HSE12s run on GaIn3N3As [P3m1] finished: theoretical electronic band gap = 0.00 eV
BLYP run on ScAuCu [Cmcm], constrained to the ScNiCu lattice finished: density of states within about 0.2 eV of the Fermi energy = 0.499 states/eV per atom
DFT-r2SCAN run on CoGe2 (cobalt digermanide) [P-62m] finished: heat of formation = 0.20 eV per atom
DFT-r2SCAN run on SiGe [Imm2] (remark: without LO-TO splitting) finished: highest optical phonon frequency at Γ = 486 cm⁻¹; vs experimental value: Si0.5Ge0.5 (diamond-type random alloy, Fd-3m): highest zone-centre phonon = 490 cm⁻¹ (film, 300 K, Raman scattering)
PET-OMat-S (machine-learned potential) run on Ni6Ga4AlIn [I4/mmm] finished: heat of formation = -0.34 eV per atom
DFT-PBEsol run on GaAlN2 [P4/mmm], -1.5% [100] uniaxial strain finished: volume = 8.8 Å3/atom
DFT-r2SCAN run on Mg3V2O8 [Cmce], -0.5% biaxial strain in the (001) plane finished: strain energy per atom = 0.406 meV/atom, mean in-plane stress (negative in compression) = -1.189 GPa
r2SCAN+D3(BJ) run on W2S [P4/nmm], on the lattice of Nb2S finished: density of states within about 0.2 eV of the Fermi energy = 0.780 states/eV per atom